{"compound": "monoclinic silicon(IV) fluoride", "space_group": "C2/c", "system": "+1% (001) biaxial strain", "method": "DD-r2SCANH", "calculated smallest direct gap [eV]": 15.51}
{"compound": "monoclinic As1 Cs1 Cu1", "space_group": "C2/m", "system": "-0.5% (100) biaxial strain", "method": "HSE06", "calculated band gap [eV]": 0.0}
{"compound": "orthorhombic calcium zirconium trioxide", "space_group": "Pnma", "system": "+2.4% (010) biaxial strain", "method": "DD-r2SCANH", "calculated band gap [eV]": 6.3}
{"compound": "RuPd3Ge4", "space_group": "Pm", "system": "+3% biaxial strain in the (001) plane", "method": "GGA-PBEsol", "volume [Å³/atom]": 16}
{"compound": "rhombohedral Ga1 Hg1 S1 Sb1", "space_group": "R3m", "method": "r2SCAN50", "calculated band gap [eV]": 2.4}
{"compound": "CSe2", "space_group": "Pnma", "method": "rVV10", "lowest optical phonon at the zone centre (negative if imaginary) [cm⁻¹]": 16.82}
{"compound": "cubic Ge1 O3 Si1", "space_group": "Pm3̄m", "system": "keeping the GeTiO₃ lattice", "method": "rev-vdW-DF2+U", "median energy of the optical transitions [eV]": 4.995}
{"compound": "orthorhombic Mo13 Nb3", "space_group": "Amm2", "method": "GGA-PBEsol", "density of states within about 0.4 eV of the Fermi level [states/eV per atom]": 0.561}
{"compound": "wurtzite cadmium monoxide", "system": "uniaxial [112̄0] strain of -2%", "method": "GGA-PBEsol", "volume [Å³/atom]": 16, "lab value": "unstrained CdO (Fm-3m): volume = 12.94 Å³/atom (diffraction)"}
{"compound": "trigonal Ba2 Sr1 Te3", "space_group": "P3̄m1", "system": "keeping the SrPb₂Te₃ lattice", "method": "GGA-PBEsol", "mean electron mass [m_e]": 0.29}
{"compound": "tetragonal Ba1 Pb1 Te2", "space_group": "P4/mmm", "method": "r²SCAN", "density [g/cm³]": 6.268, "mean distance to the nearest neighbour [Å]": 3.409, "lattice constant a [Å]": 4.821, "lattice constant c [Å]": 6.838, "mean distance from the Pb site to its 6 nearest neighbours [Å]": 3.412}
{"compound": "trigonal Cd2 Sb2 Zn1", "space_group": "P3m1", "method": "HSE06", "calculated band gap [eV]": 0.0}